First-principles data

Compound; Space group; System; Theory; Remark; Result; measured
ordered In0.5Al0.5N; #160; biaxially strained by +0.8% in the (0001) plane; r²SCAN; -; cell volume per atom 13.1 Å3/atom; -
CdZn2S2Te; #156; -; Stillinger-Weber (force field); -; frequency of the lowest Γ-point optical mode (negative values denote imaginary frequencies) 66.66 cm-1; -
BeCdZnTe3; #156; -; GGA-PBEsol; -; cell volume per atom 27.9 Å3/atom; -
ordered Zn0.5Hg0.5S; #115; -; GGA-PBEsol; -; cell volume per atom 22.2 Å3/atom; -
HfSiS4; #141; -; GGA-PBE; -; hole eff. mass (directional harmonic avg.) 0.962 mₑ; -
InAl2P3; #119; lattice fixed to that of GaAl2P3; HSE06@PBE; -; computed VBM–CBM gap 2.15 eV; -
PdNiSi4; #123; -; MACE-MPA-0 (machine-learned potential); without LO-TO splitting; highest optical phonon frequency at Γ 304 cm-1; -
rhombohedral KNbO3; R3m; at 4 GPa; GGA-PBEsol; -; computed VBM–CBM gap 1.97 eV; -
ordered Ga0.5Al0.5N; #123; -3% uniaxial deformation along [001], cell otherwise fixed; HSE06@PBE; -; computed direct gap E_g,dir 3.514 eV; -
lithium carbodiimide (Li2CN2); #139; external pressure of 6 GPa; PET-OMat-S (machine-learned potential); -; cell volume per atom 10.7 Å3/atom; Li2CN2 (I4/mmm) at ambient pressure: volume = 11.78 Å³/atom (diffraction)
MoTaW2; P4mm; -; GGA-PBEsol; -; computed VBM–CBM gap 0.00 eV; -
Zn2STe; P3m1; -1% biaxial strain in the (0001) plane; GGA-PBE; -; cell volume per atom 24.2 Å3/atom; -
TaVMoC2; #160; -; GGA-PBEsol; -; "density of states within about 0.2 eV of the Fermi energy 0.622 states/eV per atom; Hill-averaged shear modulus G_H 146.3 GPa; E_VRH 374.9 GPa; C11 486.7 GPa; C12 132.7 GPa; C13 218.2 GPa"; -
zinc-blende aluminium phosphide; -; biaxially strained by +0.8% in the (110) plane; GGA-PBEsol; -; "frequency of the lowest Γ-point optical mode (negative values denote imaginary frequencies) 426.3 cm-1; κ_l,avg (300 K) 82.98 W m⁻¹ K⁻¹; isotropic average of the lattice thermal conductivity tensor at 300 K in the absence of isotopic disorder 82.98 W m⁻¹ K⁻¹"; unstrained AlP (sphalerite, F-43m): thermal conductivity = 92 W/(m K) (300 K)
VTaB2; #187; -; MACE-MPA-0 (machine-learned potential); -; cell volume per atom 13.3 Å3/atom; -
aluminum antimonide (AlSb); #216; -1.5% strain applied along the [001] axis; PBEsol on HSE06 bands+SOC; -; "electron mobility (directional average, 300 K) 537.1 cm² V⁻¹ s⁻¹; electron mobility μ_e in the loading direction at T = 300 K 164.7 cm² V⁻¹ s⁻¹; average electron mobility perpendicular to the stress at 300 K 723.3 cm² V⁻¹ s⁻¹; hole mobility at 300 K averaged over x, y and z 736.4 cm² V⁻¹ s⁻¹; hole mobility along the stress direction at 300 K 930.1 cm² V⁻¹ s⁻¹; average hole mobility perpendicular to the stress at 300 K 639.5 cm² V⁻¹ s⁻¹"; "unstrained AlSb (F-43m): electron mobility = 300 cm²/(V s) (295 K, Hall mobility); unstrained AlSb (zincblende, F-43m): hole mobility = 400 cm²/(V s) (300 K)"
CaF2; Fm-3m; +1.5% uniaxial strain along [001]; GGA-PBEsol; -; "frequency of the lowest Γ-point optical mode (negative values denote imaginary frequencies) 248.1 cm-1; κ_l,avg (300 K) 8.694 W m⁻¹ K⁻¹; κ_L perpendicular to c at 300 K 8.622 W m⁻¹ K⁻¹; c-axis lattice thermal conductivity at 300 K 8.838 W m⁻¹ K⁻¹; isotropic average of the lattice thermal conductivity tensor at 300 K in the absence of isotopic disorder 8.733 W m⁻¹ K⁻¹"; "unstrained CaF2 (Fm-3m): thermal conductivity = 10.1 W/(m K) (300 K), thermal conductivity = 9.7 W/(m K) (295 K, two-strip method); unstrained CaF2 (cubic, Fm-3m): thermal conductivity = 9.71 W/(m K) (single crystal, 309 K)"
beta-Mg3As2; P-3m1; -; GGA-PBEsol; -; "Hill-averaged shear modulus G_H 25.91 GPa; E_VRH 67.46 GPa; C11 101.8 GPa; C12 48.56 GPa; C13 29.88 GPa"; -
zinc-blende boron nitride; -; external pressure of 2 GPa; GGA-PBEsol; -; "cell parameter a 3.601 Å; density 3.530 g cm⁻³; mean nearest-neighbor separation 1.559 Å; shortest N–neighbor distance in the first coordination shell 1.559 Å; longest N–X distance (X = first-shell neighbor) 1.559 Å; ΔV/V -0.511 %"; BN (c-BN, F-43m) at ambient pressure: a = 3.616 Å (298 K, X-ray structural analysis), density = 3.487 g/cm³ (298 K)
ordered Ta0.25Nb0.75C; #221; -; GGA-PBE; -; "ω_max(Γ) of the simulation cell 585.7 cm-1; enthalpy of mixing ΔH_mix from the Fm-3m end members TaC and NbC -2.326 meV per atom"; -
antifluorite lithium sulphide; -; (111) biaxial strain, ε_∥ = +2.4%, ε_⊥ = 0; GGA-PBEsol; -; "hole eff. mass (directional harmonic avg.) 0.727 mₑ; strain-induced change in total energy 5.475 meV per atom; average in-plane stress (tensile positive) 2.293 GPa"; -
SrRh2P2; #139; -; PET-OMAD-S (machine-learned potential); without LO-TO splitting; highest optical phonon frequency at Γ 364 cm-1; -
ordered Cs0.75Rb0.25Br; #221; -; GGA-PBEsol; -; "Hill-averaged shear modulus G_H 5.89 GPa; E_VRH 15.33 GPa; ω_max(Γ) of the simulation cell 82.18 cm-1; enthalpy of mixing ΔH_mix from the Fm-3m end members RbBr and CsBr 6.384 meV per atom; VRH Poisson's ratio 0.300; polycrystalline longitudinal elastic wave velocity v_l 2.363 km s⁻¹"; -
TiTa2C3; #139; -; r²SCAN; -; "density of states within about 0.2 eV of the Fermi energy 0.302 states/eV per atom; intraband plasma frequency ω_p (isotropic average) 6.765 eV; Drude ħω_p (ab-plane component) 6.848 eV; ω_p ∥ c 6.596 eV; direction-averaged ρλ 8.738 10⁻¹⁶ Ω m²; basal-plane ρλ 8.790 10⁻¹⁶ Ω m²"; -
Ti2PtAl; #123; -; MACE-MPA-0 (machine-learned potential); without LO-TO splitting; highest optical phonon frequency at Γ 291 cm-1; -
TaMo3; #65; -; LAK; -; "density of states within about 0.2 eV of the Fermi energy 0.446 states/eV per atom; avg. Fermi velocity v_F 6.936 10⁵ m/s"; -
Cd2SeS; Cm; -; PET-OMAD-S (machine-learned potential); -; bulk modulus K 55 GPa; -
Na2Zn; #140; lattice fixed to that of Na2Au; r²SCAN; -; "density of states within about 0.2 eV of the Fermi energy 0.374 states/eV per atom; intraband plasma frequency ω_p (isotropic average) 6.213 eV; Drude ħω_p (ab-plane component) 4.963 eV; ω_p ∥ c 8.159 eV; direction-averaged ρλ 12.87 10⁻¹⁶ Ω m²; basal-plane ρλ 17.76 10⁻¹⁶ Ω m²"; -
W2Mo; P-3m1; -; GGA-PBE; -; frequency of the lowest Γ-point optical mode (negative values denote imaginary frequencies) 156.0 cm-1; -
B1 barium selenide; -; external pressure of 6 GPa; WC; -; CBM effective mass 0.36 mₑ; -
3C-SiC; F-43m; +2.4% uniaxial strain along [110]; HSE06@PBE; -; computed VBM–CBM gap 2.04 eV; unstrained SiC (3C, F-43m): band gap = 2.39 eV
hexagonal hafnium diboride; -; -; PET-MAD-S 1.6 (machine-learned potential); -; cell volume per atom 9.8 Å3/atom; volume = 9.90 Å³/atom (diffraction)